rVV10 gives ordered Ga₂Se₀.₅Te₂.₅ (space group Cm, No. 8) a computed VBM–CBM gap of 0.00 eV.
PBE0@PBE gives a two-dimensional (2D) nanosheet of AgBP₂S₆ a computed VBM–CBM gap of 3.04 eV.
DFT (PBEsol) predicts that ordered Ta₀.₅Nb₀.₅N (space group C2/m, No. 12) (P = 1.5 GPa) has a computed VBM–CBM gap of 0.00 eV.
HSE06@PBE predicts that ordered AlSe₀.₇₅S₀.₂₅ (space group P3m1, No. 156) has a computed VBM–CBM gap of 1.95 eV.
When unstrained LiNbO3 (trigonal, R3c) is measured, the band gap is 4.0 eV. DFT (PBE) gives paraelectric LiNbO₃ (+1.5% (112̄0) biaxial strain) a computed VBM–CBM gap of 2.41 eV.
In experiments on HfO2 (P21/c), the band gap is 6.0 eV (monoclinic, approximate). PBE0@PBE gives monoclinic HfO₂ a computed VBM–CBM gap of 6.62 eV.
DFT (PBE) predicts that WMo₃Ni₂Pt₂ (space group Pmm2, No. 25) has a computed VBM–CBM gap of 0.00 eV.
DFT (PBEsol) predicts that HfVO₄ (space group P2₁, No. 4) (+3% (010) biaxial strain) has a computed VBM–CBM gap of 0.00 eV.
GW (G₀W₀@PBE) gives NbVO₅ (space group Cm, No. 8) a computed VBM–CBM gap of 3.25 eV.
HSE06@PBE predicts that Pb₃STe₂ (space group I4/mmm, No. 139) has a computed VBM–CBM gap of 0.45 eV.
MS2 gives Mg2SSe (space group R3m) a computed VBM–CBM gap of 3.56 eV.
As measured, Ba0.5Sr0.5TiO3 (alloy, Pm-3m) has an optical gap of 3.96 eV (film). PBE0 predicts that BaSrTi₂O₆ (space group Pm, No. 6) (P = 2 GPa) has a computed VBM–CBM gap of 4.31 eV.
TPSS predicts that SrSc2TiO6 (space group P4/mmm) has a computed VBM–CBM gap of 0.29 eV.
hybrid DFT (HSE06) predicts that Na₃ScCl₆ (space group P2₁/c, No. 14) (-0.8% (001) biaxial strain) has a computed VBM–CBM gap of 5.68 eV.
DFT (PBE) predicts that KSn₂AsF₂ (space group P6̄m2, No. 187) (P = 2 GPa) has a computed VBM–CBM gap of 0.00 eV.
DFT (LDA) gives MnFeNi₂P₂ (space group Pmn2₁, No. 31) (ε_[100] = -2%, uniaxial) a computed VBM–CBM gap of 0.00 eV.
PBE0@PBE predicts that KMgAs (space group P4/nmm, No. 129) has a computed VBM–CBM gap of 2.58 eV.
DFT (PBE) gives ordered Hf₀.₄Zr₀.₆O₂ (space group R3̄m, No. 166) (P = 6 GPa) a computed VBM–CBM gap of 3.46 eV.
PW91 predicts that AlVO₄ (space group P4̄2₁m, No. 113) has a computed VBM–CBM gap of 0.92 eV.
B3LYP predicts that ordered Sn₀.₅Ge₀.₅O₂ (space group P2/c, No. 13) has a computed VBM–CBM gap of 3.82 eV.
DFT (LDA) gives a two-dimensional (2D) nanosheet of SnPtS₄ (+1% in-plane biaxial strain) a computed VBM–CBM gap of 1.18 eV.
Experimentally, unstrained KLaTiO4 (P4/nmm) has a band gap of 4.09 eV (powder). hybrid DFT (HSE06) gives Ruddlesden–Popper KLaTiO₄ (+0.8% (001) biaxial strain) a computed VBM–CBM gap of 4.06 eV.
DFT (PBE) gives Au₄TiS₄ (space group I4̄2m, No. 121) a computed VBM–CBM gap of 0.00 eV.
PBEsol0 gives Mg₂TiGeO₆ (space group R3, No. 146) a computed VBM–CBM gap of 5.67 eV.